With DFT (r2SCAN), we obtain for InAl₄P₄Sb [R3m, #160] (+1.5% uniaxial deformation along [11-20]) (remark: without LO-TO splitting) a highest optical phonon frequency at Γ of 463 1/cm.
When unstrained ZnS (F-43m) is measured, the highest zone-centre phonon is 277 cm⁻¹ (Raman scattering at room temperature). Calculations on 4H-ZnS [P63mc] (+6.75% shear strain between [1-100] and [11-20]) with DFT-PBEsol (remark: without LO-TO splitting) yield a highest optical phonon frequency at Γ of 338 1/cm.
With PET-MAD-S 1.6 (machine-learned potential), we obtain for ordered Sr₀.₅Ca₁.₅Zn [P4mm, #99] (remark: without LO-TO splitting) a highest optical phonon frequency at Γ of 167 1/cm.
Calculations on Ir₂CuAl [P4mm, #99] with hybrid DFT (HSE06) (remark: without LO-TO splitting) yield a highest optical phonon frequency at Γ of 342 1/cm.
With rVV10, we obtain for InSbS₄ [P2/m, #10] (-1.5% uniaxial deformation along [010]) (remark: without LO-TO splitting) a highest optical phonon frequency at Γ of 315 1/cm.
With EAM (force field), we obtain for TaWMo₄ [Cmmm, #65] ((010) biaxial strain, ε_∥ = -3%, ε_⊥ = 0) (remark: without LO-TO splitting) a highest optical phonon frequency at Γ of 293 1/cm.
With DFT (r2SCAN), we obtain for Au₃Cu [Pm-3m, #221] (remark: without LO-TO splitting) a highest optical phonon frequency at Γ of 156 1/cm.
With PET-OMAD-S+D3(BJ) (machine-learned potential), we obtain for ordered AlAs₀.₇₅Sb₀.₂₅ [Pmm2, #25] (remark: without LO-TO splitting) a highest optical phonon frequency at Γ of 375 1/cm.
Calculations on Cs₃SeO₄F [P-43m, #215] with SevenNet-0 (machine-learned potential) (remark: without LO-TO splitting) yield a highest optical phonon frequency at Γ of 785 1/cm.
Calculations on Li₂TaNbO₆ [Amm2, #38] ((001) plane strained biaxially by -0.5%) with DFT (r2SCAN) (remark: without LO-TO splitting) yield a highest optical phonon frequency at Γ of 890 1/cm.
Calculations on ordered In₀.₂₅Ga₀.₇₅As [Pmm2, #25] ((010) plane strained biaxially by +1%) with DFT-PBEsol (remark: without LO-TO splitting) yield a highest optical phonon frequency at Γ of 256 1/cm.
With PET-OMat-S (machine-learned potential), we obtain for Ta₂V₃Mn [R-3m, #166] (remark: without LO-TO splitting) a highest optical phonon frequency at Γ of 391 1/cm.
Calculations on ordered Sn₀.₃Si₀.₇ [I-4m2, #119] (at p = 1 GPa) with PET-OMAD-S (machine-learned potential) (remark: without LO-TO splitting) yield a highest optical phonon frequency at Γ of 473 1/cm.
With DFT-PBEsol, we obtain for Cs₃RbCu₂P₂ [Pm, #6] ((100) plane strained biaxially by -1.2%) (remark: without LO-TO splitting) a highest optical phonon frequency at Γ of 348 1/cm.
With DFT (r2SCAN), we obtain for PtSi₃C₃Sn [Pm, #6] (remark: without LO-TO splitting) a highest optical phonon frequency at Γ of 760 1/cm.
Calculations on Sb₂Se₂Te [R-3m, #166] (sheared by +4.5% between the [11-20] and [0001] axes) with HSE06+D3 (remark: without LO-TO splitting) yield a highest optical phonon frequency at Γ of 206 1/cm.
Calculations on IrPSe [Pmn2₁, #31] with PET-OMat-S+D3(BJ) (machine-learned potential) (remark: without LO-TO splitting) yield a highest optical phonon frequency at Γ of 464 1/cm.
Calculations on Mn₂B [I4/mcm, #140] with DFT (r2SCAN) (remark: without LO-TO splitting) yield a highest optical phonon frequency at Γ of 637 1/cm.
Calculations on Ca₂Rh₂Zn [Immm, #71] with DFT (r2SCAN) (remark: without LO-TO splitting) yield a highest optical phonon frequency at Γ of 230 1/cm.
Calculations on TiO [P-6m2] with DFT-PBEsol (remark: without LO-TO splitting) yield a highest optical phonon frequency at Γ of 525 1/cm.
Calculations on CaYAsS [R3m, #160] with DFT-PBEsol (remark: without LO-TO splitting) yield a highest optical phonon frequency at Γ of 237 1/cm.
Calculations on AuAsTe₄ [C2/m, #12] (at p = 1.5 GPa) with DFT-PBEsol (remark: without LO-TO splitting) yield a highest optical phonon frequency at Γ of 164 1/cm.
Calculations on MgZn4Se2Te3 [R3m] (+2% uniaxial strain along [1-100], other dimensions held) with DFT-PBEsol (remark: without LO-TO splitting) yield a highest optical phonon frequency at Γ of 293 1/cm.
Calculations on RbCu₄P₃ [R-3m, #166] with DFT-PBEsol (remark: without LO-TO splitting) yield a highest optical phonon frequency at Γ of 340 1/cm.
With CHGNet 0.3.0 (machine-learned potential), we obtain for Rb₂CsKAg₄S₄ [C2/m, #12] (remark: without LO-TO splitting) a highest optical phonon frequency at Γ of 209 1/cm.
Calculations on CaY₃Pt₄Zn₂ [C2, #5] (keeping the CaY₃Pt₄Cd₂ lattice) with DFT (r2SCAN) (remark: without LO-TO splitting) yield a highest optical phonon frequency at Γ of 221 1/cm.
With DFT-PBEsol, we obtain for B₃GaP₄ [P3m1, #156] (remark: without LO-TO splitting) a highest optical phonon frequency at Γ of 749 1/cm.
Calculations on Ba₃SnS₄ [Pmm2, #25] with HSE12s+SOC (remark: without LO-TO splitting) yield a highest optical phonon frequency at Γ of 248 1/cm.
With PET-MAD-S 1.6+D3(BJ) (machine-learned potential), we obtain for NaGeP [P3m1, #156] (remark: without LO-TO splitting) a highest optical phonon frequency at Γ of 368 1/cm.
Calculations on Hf₂Si [I4/mcm, #140] (-2% uniaxial deformation along [110]) with DFT (r2SCAN) (remark: without LO-TO splitting) yield a highest optical phonon frequency at Γ of 362 1/cm.
Calculations on BaAsF [Cmcm, #63] with DFT-PBEsol (remark: without LO-TO splitting) yield a highest optical phonon frequency at Γ of 245 1/cm.
Calculations on Na₂PdH₆ [Fm-3m, #225] (+1% uniaxial deformation along [001]) with DFT (r2SCAN) (remark: without LO-TO splitting) yield a highest optical phonon frequency at Γ of 2004 1/cm.